Compound & Symmetry & System & experimental value & Method & Magnetic moment per atom [μ_B/atom] \\
\hline
CoNiC2O6 & No. 148 & (10-10)-plane biaxial strain: +0.8% & - & GGA-PBE & 0.10 \\
La2NiRuO6 & P21/c & - & - & r²SCAN & 0.00 \\
rhombohedral Fe$_3$Au$_3$O$_8$ & R32 & - & - & TPSS & 0.56 \\
tetragonal GdCo$_9$In$_4$ & I4/mcm & - & - & PBE+U & 0.28 \\
orthorhombic FeSnF$_4$ & Cmmm & - & - & revPBE & 0.67 \\
NiI2 & - & sheet & - & revPBE & 0.67 \\
orthorhombic Y$_3$Co$_2$Sn$_5$Ge$_2$ & Cmmm & - & - & GGA-PBE & 0.00 \\
rhombohedral LaBiFe$_2$O$_6$ & R32 & under an applied pressure of 5 GPa & - & RPBE & 0.62 \\
LiAg2MnO3 & P42/mnm & - & - & r²SCAN & 0.00 \\
InMnF3 & R3m & - & - & HSEsol & 1.00 \\
γ′-Fe4N & Pm-3m & - & saturation moment per atom = 1.78 μB & revTPSS & 2.00 \\
Ni4SnO8 & R-3m & - & - & r²SCAN & 0.31 \\
CdCoO3 & P4/mmm & at 8 GPa & - & PBE+U & 0.47 \\
Sr2RuNbO6 & I4/m & - & - & GGA-PBE & 0.08 \\
trigonal RuRhCo$_2$ & P3m1 & (0001) biaxial strain, ε = +0.75% & - & PW91 & 0.75 \\
monoclinic CoAu$_2$Ag & C2/m & uniaxial strain ε = +1.6% along [100] & - & GGA-PBEsol & 0.43 \\
orthorhombic Fe$_3$Ni$_3$AlSb & Amm2 & (001) biaxial strain, ε = +0.75% & - & GGA-PBE & 0.81 \\
niccolite (NiAs) & - & with the lattice vectors of MnAs & - & WC & 0.00 \\
monoclinic NiWO$_4$ & P2/c & magnetic ordering: ferromagnetic & - & PBE+U & 0.33 \\
pseudobrookite Fe$_2$TiO$_5$ & - & (100) biaxial strain, ε = +3% & - & GGA-PBEsol & 0.00 \\
Pb2HfRuO6 & C2/m & - & - & GGA-PBEsol & 0.20 \\
tetragonal CoCuMo$_2$ & P4/mmm & with the lattice vectors of CoCuAl$_2$ & - & GGA-PBE & 0.00 \\
cubic BaFeO$_3$ & Pm$\bar{3}$m & - & saturation moment per atom = 0.7 μB (cubic perovskite, powder, in a saturating field, magnetisation) & MS2 & 0.71 \\
B1 TbAs & - & (001) biaxial strain, ε = -2.25% & - & SCAN & 3.00 \\